{"compound": "Ca5 Mn1 O6", "space_group": "C2/m", "method": "r2SCAN + SOC", "Mn orbital moment for magnetization along [0.09 0 1] [μ_B]": 0.002, "Mn orbital moment for magnetization along [1 −0.02 0.17] [μ_B]": 0.002}
{"compound": "MgAuIn2", "space_group": "Cmcm", "method": "r²SCAN", "main component V_zz of the EFG tensor at Au [×10²¹ V/m²]": 4.50, "(V_xx − V_yy)/V_zz at the Au site": 0.55}
{"compound": "amorphous O₀.₆₆₆₇Sn₀.₃₃₃₃", "system": "substitutional Ni impurity at the Sn site (NiSn), mean over sites, Fermi level at the valence band's top, against fcc Ni and grey Sn", "method": "r²SCAN", "remark": "the same calculation in HSE06 failed its lab check; a learned potential made the glass", "formation energy in charge state -1 [eV]": 4.69, "formation energy in charge state -2 [eV]": 5.94}
{"compound": "Au1 Mo2 Ta3", "space_group": "P4/mmm", "method": "r²SCAN", "absolute value of the nuclear quadrupole coupling constant of gold [MHz]": 206, "highest nuclear quadrupole resonance frequency of gold [MHz]": 103}
{"compound": "Au1 K1 Se3 Zr1", "space_group": "P2₁/m", "method": "r2SCAN+rVV10", "main component V_zz of the EFG tensor at Au [×10²¹ V/m²]": -6.98, "(V_xx − V_yy)/V_zz at the Au site": 0.45}
{"compound": "B1 P1 Se4", "space_group": "I-4", "method": "HSE06 + SOC", "S_undoped(900 K) [μV/K]": 198}
{"compound": "Au1 Nb1 Zn1", "space_group": "I4mm", "method": "r²SCAN", "main component V_zz of the EFG tensor at Au [×10²¹ V/m²]": -7.75, "(V_xx − V_yy)/V_zz at the Au site": 0.00}
{"compound": "Au2 Cu6 Zn3", "space_group": "P-1", "system": "Au-197 Mossbauer data", "method": "r²SCAN", "ΔE_Q(Au) [mm/s]": -1.86, "main component V_zz of the EFG tensor at Au [×10²¹ V/m²]": -15.7, "(V_xx − V_yy)/V_zz at the Au site": 0.87}
{"compound": "Ir3 Mn1 Sc2 Si4", "space_group": "P-4m2", "method": "r²SCAN", "absolute value of the nuclear quadrupole coupling constant of manganese [MHz]": 13.9, "highest nuclear quadrupole resonance frequency of manganese [MHz]": 4.13}
{"compound": "Ge1 Mn3 N1", "space_group": "I4/mcm", "method": "r2SCAN + SOC", "orbital moment per Ge atom (M ∥ c) [μ_B]": 0.003, "Ge orbital magnetic moment (spin quantization axis along a) [μ_B]": 0.000}
{"compound": "Ge2 Pd2 Pt1", "space_group": "Cmc2₁", "method": "r²SCAN", "main component V_zz of the EFG tensor at Pt [×10²¹ V/m²]": 8.09, "(V_xx − V_yy)/V_zz at the Pt site": 0.46}
{"compound": "ScRhAuZn", "space_group": "I-4m2", "method": "r²SCAN", "main component V_zz of the EFG tensor at Au [×10²¹ V/m²]": 14.6, "(V_xx − V_yy)/V_zz at the Au site": 0.00, "absolute value of the nuclear quadrupole coupling constant of gold [MHz]": 193, "highest nuclear quadrupole resonance frequency of gold [MHz]": 96.5}
{"compound": "Au6 Ga1 La2", "space_group": "P-3m1", "method": "r²SCAN", "main component V_zz of the EFG tensor at Au [×10²¹ V/m²]": -9.08, "(V_xx − V_yy)/V_zz at the Au site": 0.59}
{"compound": "tetragonal BaTiO₃", "space_group": "P4mm", "system": "substitutional Fe impurity at the Ba site (FeBa), in the growth environment that most promotes this defect", "method": "r2SCAN with HSE06 band edges", "remark": "By its imaginary polar vibration the perfect crystal would distort at 0 K, and these numbers are for the undistorted form", "E_f(q = +2, E_F = E_VBM) [eV]": -2.07, "E_f(q = +1, E_F = E_VBM) [eV]": -0.94, "E_f(q = 0, E_F = E_VBM) [eV]": 1.47}
{"compound": "2H-BaNiO₃", "system": "substitutional Cl impurity at the O site (ClO), in the growth environment that most promotes this defect", "method": "r2SCAN with HSE06 band edges", "remark": "further charges may be stable", "E_f(q = +1, E_F = E_VBM) [eV]": 0.15}
{"compound": "MgMnBr6", "space_group": "P-31m", "method": "r2SCAN + SOC", "orbital moment per Br atom (M ∥ c) [μ_B]": 0.013, "μ_orb of Br (spins ∥ [210]) [μ_B]": 0.011}
{"compound": "O6 Pb1 Ti2", "space_group": "C2/m", "system": "Pb interstitial (Pbᵢ), in equilibrium with the host's decomposition products", "method": "r2SCAN with HSE06 band edges", "remark": "further charges may be stable", "E_f(q = +2, E_F = E_VBM) [eV]": -0.04}
{"compound": "P2 S6 Zn2", "space_group": "C2/m", "method": "r2SCAN+rVV10", "per-axis rms displacement of Zn atoms from equilibrium at 0 K [Å]": 0.055, "per-axis rms displacement of P atoms from equilibrium at 0 K [Å]": 0.046, "per-axis rms displacement of S atoms from equilibrium at 0 K [Å]": 0.053}
{"compound": "sulvanite Cu₃NbSe₄", "experiment": "smallest direct gap = 2.45 eV (powder, optical absorption), band gap = 2.17 eV (powder, diffuse reflectance edge)", "method": "GW (G0W0@r2SCAN)", "theoretical minimum direct energy gap [eV]": 2.77, "theoretical band gap including spin-orbit coupling [eV]": 2.31, "theoretical lowest direct energy gap with spin–orbit effects [eV]": 2.74}
{"compound": "Mg2Ir2Ga", "space_group": "Immm", "method": "r²SCAN", "main component V_zz of the EFG tensor at Ir [×10²¹ V/m²]": -39.2, "(V_xx − V_yy)/V_zz at the Ir site": 0.25}
{"compound": "O9 Pb3 Ti2 Zr1", "space_group": "Pmm2", "system": "substitutional Nb impurity at the Ti site (NbTi), in the growth environment that most promotes this defect", "method": "r2SCAN with HSE06 band edges", "remark": "further charges may be stable", "E_form (E_F at midgap) [eV]": -0.20}
{"compound": "amorphous Ta2O5", "system": "interstitial Co", "method": "HSE", "remark": "this method failed its lab check; a learned potential made the glass; the carrier often lies away from the defect", "site-to-site standard deviation of the ε(+4/+3) transition level relative to the valence band maximum [eV]": 0.22, "site-to-site standard deviation of the ε(+4/+2) transition level relative to the valence band maximum [eV]": 0.16}
{"compound": "Ag1 Hg1 Sb1 Se2", "space_group": "P2₁/m", "method": "r2SCAN + SOC", "remark": "The undoped crystal's own electrons and holes change the coefficient by 10 μV/K or more up to 10¹⁸ per cm³ at 300 K, up to 10¹⁹ at 600 K and up to 10²⁰ at 900 K, and the second set's often at heavier doping and lower temperature too. Those values, of which some even have their sign reversed, hang on the gap, and on giving electrons and holes the same relaxation time. r2SCAN usually makes a gap too narrow. HSE06 gives these bands a gap of 0.33 eV", "S_undoped(300 K) [μV/K]": -58}
{"compound": "MnRu3Al4", "space_group": "I4/mmm", "method": "r2SCAN + SOC", "magneto-crystalline anisotropy energy density K_MCA [MJ/m³]": 0.28, "magneto-crystalline anisotropy energy E_MCA [meV per magnetic atom]": 0.19}